First-principles data

When TiGeSi4N8 [Pm] is calculated with r²SCAN, the V/N is 11.3 Å³ per atom.

Measurements on Mo (Im-3m) find a volume of 15.57 Å³/atom (diffraction). When face-centered cubic Mo is calculated with PET-MAD-S 1.6 (machine-learned potential), the V/N is 16.0 Å³ per atom.

We ran GGA-PBEsol on Sn2WSiO8 [No. 160] (at 2 GPa) and found that its V/N is 25.8 Å³ per atom.

As measured, ZnS (F-43m) has a volume of 20.51 Å³/atom (diffraction). We ran GGA-PBE on sphalerite (ZnS) and found that its V/N is 20.2 Å³ per atom.

We ran r²SCAN on Li2LaCd [No. 225] and found that its V/N is 23.3 Å³ per atom.

We ran GGA-PBE on Pt4Zn3Sn3 [No. 10] and found that its V/N is 19.0 Å³ per atom.

We ran PET-OMAD-S (machine-learned potential) on Sc3SbSeTe5 [No. 8] and found that its V/N is 28.7 Å³ per atom.

We ran rev-vdW-DF2 on W2SeTe3 [No. 11] and found that its V/N is 25.0 Å³ per atom.